First-principles data

hybrid DFT (HSE06) gives half-Heusler PtSbSc (-3% biaxial strain in (110), no Poisson relaxation) a theoretical band-gap energy of 0.89 eV. PET-MAD-S 1.6 (machine-learned potential) gives BaH6IrLi in F-43m an average volume per atom of 12.7 Å^3/atom. DFT-PBEsol predicts that GeNi2Ti in P63/mmc (constrained to the ZrNi2Ge lattice) has an electronic DOS in a window of about ±0.2 eV centered on the Fermi energy of 0.835 states/eV per atom. HSE06+D3(BJ) gives HfSSe in P3m1 (-4.5% biaxial strain in the (0001) plane) a theoretical band-gap energy of 0.59 eV. r2SCAN+rVV10 gives Zr2CoSi2 in C2/m (-0.8% uniaxial strain along [010]) an electronic DOS in a window of about ±0.2 eV centered on the Fermi energy of 0.666 states/eV per atom, an energy relative to the unstrained structure of 0.654 meV per atom and an axial stress under uniaxial loading (tensile positive) of -1.597 GPa. M06-2X predicts that Al2As2GaInSb2 in Cm (+2.4% [010] uniaxial strain) has a theoretical smallest valence-to-conduction band gap at the same k-point of 3.387 eV. rSCAN predicts that dipalladium silicide (Pd2Si) in P4/nmm has an electronic DOS in a window of about ±0.2 eV centered on the Fermi energy of 0.128 states/eV per atom and a relative energy E_rel (reference: P-62m structure) of 65.54 meV per atom. DFT (r2SCAN) predicts that AuAg2 in C2/m (-2.25% biaxial strain in the (001) plane) has an electronic DOS in a window of about ±0.2 eV centered on the Fermi energy of 0.244 states/eV per atom, an energy relative to the unstrained structure of 8.340 meV per atom and an average in-plane stress (tensile positive) of -3.755 GPa. MACE-MPA-0 (machine-learned potential) predicts that MgTa2S6 in C2/m has an average volume per atom of 26.7 Å^3/atom. DFT-PBEsol predicts that LuRuSn in P4/nmm (constrained to the LaRuSn lattice) has a c-axis resistivity scaling figure of merit (ρ_0λ) of 20.00 10⁻¹⁶ Ω m². DFT-PBEsol predicts that Au2Nb in I4/mmm (remark: doubtful: the cell is unstable against strain in DFT) has a C11 of 188.7 GPa, a C12 of 229.8 GPa, a C13 of 172.9 GPa, a C33 of 283.3 GPa and a C44 of 98.71 GPa. MACE-MPA-0 (machine-learned potential) predicts that CdMgS5Zn3 in R3m has an enthalpy of formation of -0.88 eV atom⁻¹. DFT-PBEsol predicts that In2LiNbO6 in R3 has a direction-averaged hole mass m_h (harmonic mean) of 2.148 mₑ, a polycrystalline shear modulus in the Voigt-Reuss-Hill approximation of 45.32 GPa, a Young's modulus (Voigt–Reuss–Hill average) of 116.3 GPa, a C11 of 199.8 GPa and a C12 of 89.57 GPa. rMS-RPBEl predicts that RhTa in P4/mmm has an enthalpy of formation of -0.51 eV atom⁻¹. MS0 gives AgBC4N4 in P-43m an average volume per atom of 18.9 Å^3/atom. DFT (r2SCAN) gives Ba3Se4Sr3Te2 in C2 an average volume per atom of 36.3 Å^3/atom. PET-MAD-S 1.6 (machine-learned potential) gives lithium tetraselenophosphate (Li3PSe4) in Pmn21 (remark: without LO-TO splitting) an ω_max(Γ) of 445 cm^-1. PET-OMat-S (machine-learned potential) gives CHf2N2Nb in I4mm a lowest ω_opt(Γ) (< 0 if imaginary) of 122.3 cm^-1. GW (G0W0 from HSE06) gives AuLiO2Te2Y2 in P-4m2 (+2.4% [100] uniaxial strain) a theoretical smallest valence-to-conduction band gap at the same k-point of 2.238 eV. DFT-PBEsol gives AgGaSrZn in R3m a C13 of 20.41 GPa, a C33 of 69.95 GPa, a C44 of 13.48 GPa, an isotropic Poisson ratio (VRH) of 0.297, a v_L (polycrystal) of 3.585 km s⁻¹ and a v_t (polycrystal) of 1.926 km s⁻¹. MACE-MPA-0+D3(BJ) (machine-learned potential) predicts that As2Hg3I2 in C2/m (remark: without LO-TO splitting) has an ω_max(Γ) of 204 cm^-1. r2SCAN+rVV10 predicts that S3Sn2Te in Pmn21 (remark: doubtful: it includes the strain energy of another functional's geometry) has an enthalpy of formation of -0.43 eV atom⁻¹. DFT (r2SCAN) gives AlIn3NP3 in Cm an enthalpy of formation of -0.39 eV atom⁻¹. r2SCAN+SOC predicts that Ca4La3YZn4 in Cm has an electronic DOS in a window of about ±0.4 eV centered on the Fermi energy of 0.916 states/eV per atom and a mixing energy relative to CaLaZn and CaYZn in the I4mm structure of 8.154 meV per atom. LAK gives AlGe2Sb in I-42d (+0.8% biaxial strain in the (001) plane) a theoretical band-gap energy of 0.43 eV. PBEsol+U+D3(BJ)-ATM gives NbO5V in P4/nmm a C13 of 43.56 GPa, a C33 of 38.52 GPa, a C44 of 30.70 GPa and an isotropic Poisson ratio (VRH) of 0.273. BEEF-vdW predicts that Al4TiSnO10 in Amm2 has an enthalpy of formation of -2.77 eV atom⁻¹. optB88-vdW predicts that Cd2GeP4Sn in I-4 has a direction-averaged hole mass m_h (harmonic mean) of 0.131 mₑ. Measurements on unstrained Cu2GeSe3 (Cc) find a volume of 21.48 Å³/atom (293 K, diffraction). DFT (r2SCAN) predicts that orthorhombic copper germanium selenide in Imm2 ((010)-plane biaxial strain: +0.5%) has an average volume per atom of 21.7 Å^3/atom. DFT (r2SCAN) predicts that Al2N4ScY in C2/m ((010)-plane biaxial strain: -1.2%) has a theoretical band-gap energy of 1.15 eV. DFT-PBEsol predicts that chalcopyrite magnesium germanium diarsenide has a theoretical band-gap energy of 0.68 eV. AM05 gives AuPd2V in P4/mmm (-1.5% [100] uniaxial strain) a theoretical band-gap energy of 0.00 eV.